{"compound": "La1 O3 Sc1", "space_group": "No. 156", "method": "HSE06", "remark": "doubtful: the step to a band edge, which was taken from another method's bands, may not hold here", "calculated smallest direct gap [eV]": 5.371, "experiment": "La1 O3 Sc1 (Pnma): band gap = 6.0 eV (onset of optical conductivity)"}
{"compound": "Ge1 Na2 O3", "space_group": "No. 36", "method": "HSE06@PBE", "calculated smallest direct gap [eV]": 5.143}